| Formula | Space group | Case | experiment | Method | Remark | Result |
|---|---|---|---|---|---|---|
| NaIn(TeO3)2 | Pbca | - | a = 8.265, b = 13.568, c = 10.673 Å (298 K, diffraction, on the paper's own axes) | revPBE | - | unit-cell edge length a 8.599 angstrom; cell length b 14.034 angstrom; lattice constant c 10.919 angstrom |
| epsilon-tellurium tetraiodide | - | - | - | LAK | - | volume per atom 45.9 A^3/atom |
| monticellite (CaMgSiO4) | Pnma | - | bulk modulus 113 GPa (olivine, single crystal, 300 K, isothermal, K' fixed at 4, natural sample with minor Fe, high-pressure X-ray diffraction) | MS2 | - | K0 109 GPa |
| NbIr intermetallic | P4/mmm | - | bulk modulus 301 GPa (CuAu type) | r2SCAN+D4 | - | K0 281 GPa |
| A15 Nb3Al | Pm-3n | - | longitudinal speed of sound 5.76 km/s (polycrystal, 300 K), Debye temperature 290 K | r2SCAN+D4 | - | longitudinal elastic wave velocity 5.41 km/s; transverse speed of sound 2.14 km/s; Debye temperature 268 K |
| rhenium boride (Re3B) | Cmcm | - | - | HSE06, corrected for spin-orbit coupling | - | formation energy -0.23 eV/atom |
| rock-salt lithium chloride | - | - | electronic permittivity 2.75 | B3LYP | - | optical dielectric constant 2.76 |
| Tl2Te3 (dithallium tritelluride) | Cc | r2SCAN+rVV10 optimized structure | Tl2Te3 (C2/c): band gap 0.7 eV | G0W0 from r2SCAN | - | calculated electronic band gap 0.75 eV |
| CdP4 (cadmium tetraphosphide) | P21/c | - | - | r2SCANh | - | formation energy -0.15 eV/atom |
| δ-erbium(III) sulfide | - | - | band gap 2.58 eV (monoclinic, single crystal) | r2SCAN0 | 4f levels left out | calculated minimum direct band gap 3.23 eV |
| iron manganese silicide (Fe2MnSi) | Fm-3m | - | - | vdW-DF3-opt2 | - | formation energy -0.35 eV/atom |
| B1 cadmium oxide | - | - | zone-centre TO phonon 270 cm⁻¹ (cubic) | r2SCAN0 | - | TO phonon wavenumber at the Brillouin zone centre 272 1/cm |